{"compound": "half-Heusler magnesium silver antimonide", "method": "r2SCAN+rVV10", "magnetization M [μ_B/atom]": 0.00}
{"compound": "barium bismuth copper fluoride (BaBiCuF₇)", "space_group": "P1̄, no. 2", "method": "r2SCAN", "remark": "the magnetic order is undecided", "magnetization M [μ_B/atom]": 0.10}
{"compound": "ruthenium boride (Ru₄B₅)", "space_group": "P6₃/mmc, no. 194", "method": "r2SCAN", "magnetization M [μ_B/atom]": 0.00}
{"compound": "magnesium zirconium oxide (Mg₃ZrO₅)", "space_group": "C2/m, no. 12", "method": "r2SCAN", "magnetization M [μ_B/atom]": 0.00}
{"compound": "lithium protactinium uranium oxide (LiPaUO₆)", "space_group": "P321, no. 150", "method": "r2SCAN", "magnetization M [μ_B/atom]": 0.00}
{"compound": "TiMo6Se8", "space_group": "P-1", "method": "r2SCAN+rVV10", "magnetization M [μ_B/atom]": 0.00}
{"compound": "lanthanum palladium sulfide (La₂Pd₂S₅)", "space_group": "Cmcm, no. 63", "method": "r2SCAN+rVV10", "magnetization M [μ_B/atom]": 0.00}
{"compound": "ZnMo2O6", "space_group": "P1", "method": "r2SCAN", "magnetization M [μ_B/atom]": 0.00}
{"compound": "titanium molybdenum nitride (Ti₂MoN₄)", "space_group": "C2/m, no. 12", "method": "r2SCAN", "magnetization M [μ_B/atom]": 0.00}
{"compound": "CaAlSn5", "space_group": "Cmc21", "method": "r2SCAN", "magnetization M [μ_B/atom]": 0.00}
{"compound": "lanthanum iron aluminum oxide (La₃FeAl₂O₉)", "space_group": "P3̄c1, no. 165", "method": "r2SCAN+U", "magnetization M [μ_B/atom]": 0.00}
{"compound": "Ta-Ru compound Ta₃Ru₅", "space_group": "Pbam, no. 55", "method": "r2SCAN", "magnetization M [μ_B/atom]": 0.00}
{"compound": "Bi2Pd3S6", "space_group": "C2/m", "method": "r2SCAN+rVV10", "magnetization M [μ_B/atom]": 0.00}
{"compound": "BaLaSbO₅", "space_group": "P2₁/c, no. 14", "method": "r2SCAN", "magnetization M [μ_B/atom]": 0.00}
{"compound": "Fe18C5", "space_group": "P312", "method": "r2SCAN", "magnetization M [μ_B/atom]": 1.90}
{"compound": "scandium titanium manganese phosphide (Sc₃TiMnP₅)", "space_group": "Pm, no. 6", "method": "r2SCAN+rVV10", "remark": "the magnetic order is undecided", "magnetization M [μ_B/atom]": 0.37}
{"compound": "cuprous ferrite", "space_group": "P4₁2₁2, no. 92", "method": "r2SCAN+U", "magnetization M [μ_B/atom]": 0.00, "observed": "CuFeO2 (delafossite, rhombohedral, R-3m): saturation moment per atom = 1.25 μB (powder, in a saturating field, 8 K, pulsed-field magnetization)"}
{"compound": "cobalt tin fluoride (Co₂SnF₆)", "space_group": "C2/c, no. 15", "method": "r2SCAN+U+rVV10", "magnetization M [μ_B/atom]": 0.00}
{"compound": "ditantalum silicide", "space_group": "I4/mcm, no. 140", "method": "r2SCAN", "magnetization M [μ_B/atom]": 0.00}
{"compound": "strontium lanthanum nickel telluride (SrLa₂NiTe₅)", "space_group": "P2₁/m, no. 11", "method": "r2SCAN", "remark": "the magnetic order is undecided", "magnetization M [μ_B/atom]": 0.00}
{"compound": "Mg-Pd-Bi compound MgPdBi₂", "space_group": "P3̄m1, no. 164", "method": "r2SCAN+rVV10", "magnetization M [μ_B/atom]": 0.00}
{"compound": "titanium ruthenium oxide (Ti₂RuO₆)", "space_group": "Pbcn, no. 60", "method": "r2SCAN", "magnetization M [μ_B/atom]": 0.00}
{"compound": "Fe2O3", "space_group": "Pmma", "method": "r2SCAN+U", "magnetization M [μ_B/atom]": 0.00, "observed": "Fe2O3 (γ (maghemite), cubic): saturation moment per atom = 0.48 μB"}
{"compound": "Nb-Au-Sn compound NbAuSn₂", "space_group": "P1̄, no. 2", "method": "r2SCAN", "magnetization M [μ_B/atom]": 0.00}